1. trigonal SrIr2O6 in P-31m, +0.75% strain applied along the [0001] axis: r2SCAN volume 14.2 Å³ per atom
2. rhombohedral lanthanum aluminum oxide, (10-10) biaxial strain, ε = -1%: HSE06 volume 10.7 Å³ per atom; vs experiment: unstrained LaAlO3 (R-3c): volume = 10.85 Å³/atom (diffraction)
3. orthorhombic MnRuZn4 in Immm: HSE06 (remark: not the ground state) volume 14.2 Å³ per atom
4. orthorhombic C4H5NO3 in P2_12_12_1: HSE06+D3 volume 9.3 Å³ per atom; vs experiment: volume = 9.41 Å³/atom (133 K, diffraction)
5. IF5 in Cmc21, +1% biaxial strain in the (001) plane: HSE06+D3 volume 17.2 Å³ per atom; vs experiment: unstrained IF5 (C2/c): volume = 15.91 Å³/atom (diffraction)
6. tetragonal CsRbNbCl4Br2 in I-4m2, -3% strain applied along the [001] axis: SevenNet-l3i5 (machine-learned potential) volume 33.8 Å³ per atom
7. NbMoCr3C2 in Cm: r2SCAN+rVV10 volume 10.7 Å³ per atom
8. CdCoF5 in Immm: SevenNet-l3i5 (machine-learned potential) volume 14.5 Å³ per atom